Compound, Symmetry, System, Theory, Result, measured
1T-SnSe2, P-3m1, -, PBE+D3(BJ), unit cell dimension a 3.841 Å; c 6.008 Å; crystal density 5.984 g cm⁻³; average distance from each atom to its closest neighbor 2.731 Å; mean interlayer distance 6.008 Å, "a = 3.83 Å (CdI2-type layered, single crystal, HRTEM), density 6.01 g/cm³ (trigonal)"
ordered Ga₀.₅Al₀.₅P, "R3m, no. 160", -, GGA-PBE, unit cell dimension a 3.897 Å; c 19.04 Å; crystal density 3.156 g cm⁻³; average distance from each atom to its closest neighbor 2.382 Å; average distance d_avg from Ga to the 4 nearest atoms 2.388 Å, -
CdHgZn₂S₄, "R3m, no. 160", -, GGA-PBEsol, unit cell dimension a 3.949 Å; c 39.21 Å, -
α-stannous oxide, -, -, r²SCAN+rVV10, unit cell dimension a 3.793 Å; c 4.762 Å, "a = 3.802, c = 4.836 Å (tetragonal)"
germanium, -, -, GGA-PBE, unit cell dimension a 5.761 Å; crystal density 5.046 g cm⁻³; average distance from each atom to its closest neighbor 2.495 Å; d_min (non-H atoms only) 2.495 Å, "a = 5.65 Å (experimental reference value), density 5.32 g/cm³ (fcc, 293 K)"
rhombohedral B4C, R-3m, "Ga substituting for C (2-fold site), 1 in 12", r²SCAN, unit cell dimension a 5.631 Å; c 12.25 Å; average bond length at the dopant site (2 nearest neighbors) 1.822 Å; ΔV_atom/V_atom 1.369 %, -
NiAs₂O₄, "P4₂/mbc, no. 135", "Zn_As center, 1-in-8 replacement", GGA-PBEsol, unit cell dimension a 8.099 Å; c 5.784 Å; average bond length at the dopant site (3 nearest neighbors) 1.851 Å; ΔV_atom/V_atom 0.745 %, -
Li₂TiMoO₆, "R3, no. 146", "Zn_Li center (6-fold site), x_Zn = 25%", GGA-PBE, unit cell dimension a 5.121 Å; c 13.75 Å; average bond length at the dopant site (6 nearest neighbors) 2.147 Å; ΔV_atom/V_atom 0.511 %, -
ordered W₀.₅Mo₀.₅Si₂, "P2, no. 3", "Nb_Mo center (site 1 of 2), 1-in-6 replacement", GGA-PBEsol, unit cell dimension a 6.570 Å; lattice parameter b 4.606 Å; c 7.968 Å; average bond length at the dopant site (10 nearest neighbors) 2.628 Å; ΔV_atom/V_atom 0.618 %, -
hafnium orthosilicate, "I4₁/amd, no. 141", -, DFT-LDA, unit cell dimension a 6.513 Å; c 5.928 Å; crystal density 7.146 g cm⁻³; average distance from each atom to its closest neighbor 1.701 Å; average distance d_avg from Si to the 4 nearest atoms 1.623 Å, "a = 6.57, c = 5.96 Å (hafnon), density 6.97 g/cm³ (hafnon (zircon type))"
strontium dihydride, "Fm3̄m, no. 225", -, GGA-PBE, unit cell dimension a 5.865 Å; crystal density 2.951 g cm⁻³; average distance from each atom to its closest neighbor 2.540 Å; min. internuclear distance 2.540 Å, "SrH2 (distorted PbCl2 type, Pnma): density 3.27 g/cm³"
potassium hexafluorotitanate(IV), "P3̄m1, no. 164", -, GGA-PBE, unit cell dimension a 5.825 Å; c 4.765 Å, "a = 5.72, c = 4.66 Å (J1_13 type)"
thortveitite-type YDS, -, "Ge_Si center, 1-in-6 replacement", GGA-PBEsol, unit cell dimension a 6.877 Å; lattice parameter b 8.991 Å; c 4.774 Å; average bond length at the dopant site (4 nearest neighbors) 1.746 Å; ΔV_atom/V_atom 1.312 %, -
calcium zirconium sulfide, "Pnma, no. 62", -, GGA-PBEsol, unit cell dimension a 8.162 Å; lattice parameter b 3.698 Å; c 13.87 Å; crystal density 3.609 g cm⁻³; average distance from each atom to its closest neighbor 2.571 Å; average distance d_avg from Zr to the 6 nearest atoms 2.549 Å, -
TiNb2Mo4, Cm, -, GGA-PBEsol, unit cell dimension a 4.513 Å; lattice parameter b 3.163 Å; c 15.82 Å, -
TaMo₄, "I4/m, no. 87", "Ti_Ta center, 1-in-5 replacement", DFT-LDA, unit cell dimension a 7.011 Å; c 3.135 Å; average bond length at the dopant site (8 nearest neighbors) 2.724 Å; ΔV_atom/V_atom -0.593 %, -
GeSi3C3Sn, Cm, "P substituting for Si (next to 2 C), 8.33% P", GGA-PBE, unit cell dimension a 11.06 Å; lattice parameter b 3.381 Å; c 6.090 Å; average bond length at the dopant site (2 nearest neighbors) 1.868 Å; ΔV_atom/V_atom 0.046 %, -
layered hexagonal aluminium nitride, "P6₃/mmc, no. 194", -, GGA-PBE, unit cell dimension a 3.314 Å; c 4.187 Å, -
TiTaMo₂, "Fm3̄m, no. 225", "Hf_Ti center, 1-in-8 replacement", GGA-PBEsol, unit cell dimension a 6.349 Å; average bond length at the dopant site (8 nearest neighbors) 2.783 Å; ΔV_atom/V_atom 0.912 %, -
Mg₂SnSiN₄, "I4̄, no. 82", "O_N center, 1-in-16 replacement", GGA-PBE, unit cell dimension a 4.731 Å; c 8.995 Å; ⟨dNN⟩ at the dopant site 1.717 Å; ΔV_atom/V_atom 0.885 %, -
elemental silicon-XII, -, "ε_biaxial = -1%, strain plane (0001)", GGA-PBEsol, unit cell dimension a 9.275 Å; c 5.642 Å, -
ScYAl₂N₄, "P3m1, no. 156", -, GGA-PBE, unit cell dimension a 3.411 Å; c 10.67 Å; crystal density 3.765 g cm⁻³; average distance from each atom to its closest neighbor 1.974 Å; average distance d_avg from Sc to the 4 nearest atoms 2.075 Å, -
ordered Sn₀.₄Ge₀.₆, "Cm, no. 8", "In_Ge center (site 6 of 6), 1-in-18 replacement", GGA-PBEsol, unit cell dimension a 14.22 Å; lattice parameter b 4.260 Å; c 10.50 Å; average bond length at the dopant site (4 nearest neighbors) 2.676 Å; ΔV_atom/V_atom 1.250 %, -
BaZrO3, I4/mcm, "N substituting for O (site 1 of 2), 1 in 18", GGA-PBE, unit cell dimension a 5.990 Å; c 8.472 Å; average bond length at the dopant site (2 nearest neighbors) 2.158 Å; ΔV_atom/V_atom 0.467 %, -